Calculated properties

With PET-OMat-S (machine-learned potential), we obtain for PtSi<sub>2</sub>Sr (space group R-3m) a lowest optical phonon frequency at Γ (imaginary shown as negative) of 86.07 cm^-1. When unstrained NiO3Ti (R-3) is measured, the volume is 10.11 Å³/atom (diffraction). With B3LYP, we obtain for ilmenite NiO<sub>3</sub>Ti (-0.5% uniaxial strain along [0001]) (remark: not the ground state) a mean atomic volume of 10.3 Å³/atom. Calculations on B2 CoGa (space group Pm-3m) with WC (remark: without LO-TO splitting) yield a highest optical phonon frequency at Γ of 239 cm^-1. Calculations on PtY<sub>2</sub>Zn (space group Amm2) with PET-OMAD-S (machine-learned potential) yield a heat of formation of -0.80 eV per atom. Calculations on MgPb<sub>3</sub>S<sub>5</sub>Sn (space group R3m) with HSE yield a heat of formation of -0.69 eV per atom. Calculations on Nb2V3Al (space group R-3m) with DFT-LDA yield an average DOS within approximately ±0.2 eV of the Fermi level of 1.060 states/eV per atom. Calculations on BC<sub>2</sub>Hg<sub>2</sub> (space group I4/mmm) with GGA-PBEsol yield a mean atomic volume of 13.5 Å³/atom. Calculations on KScTe<sub>2</sub> (space group R-3m) with GGA-PBEsol yield an elastic Debye temperature θ<sub>D</sub> of 220.4 K. With r2SCANh, we obtain for ferroselite (FeSe<sub>2</sub>) (+3% biaxial strain in the (010) plane, other dimensions held) a computed direct band gap of 1.952 eV. When unstrained Co0.25Ni0.75 (alloy, fcc, Fm-3m) is measured, the saturation moment per atom is 0.876 μB (298 K). Calculations on CoNi<sub>3</sub> (space group R-3m) (+0.8% biaxial strain in the (0001) plane) with r²SCAN yield a magnetic moment per atom of 0.99 μB per atom. Calculations on Al<sub>3</sub>CuMg<sub>3</sub>Si<sub>2</sub> (space group P-62m) with r²SCAN yield a ρ<sub>ab</sub> (phonon-limited, 300 K) of 21.27 μΩ-cm, a c-axis ρ<sub>e</sub>-ph at 300 K of 17.31 μΩ-cm, an EPC constant λ of 0.384 and a conduction-electron mean free path at 300 K of 9.583 nm. Calculations on Cu<sub>2</sub>MgS<sub>4</sub>Si (space group I-42m) with PET-OMAD-S (machine-learned potential) yield a heat of formation of -0.75 eV per atom.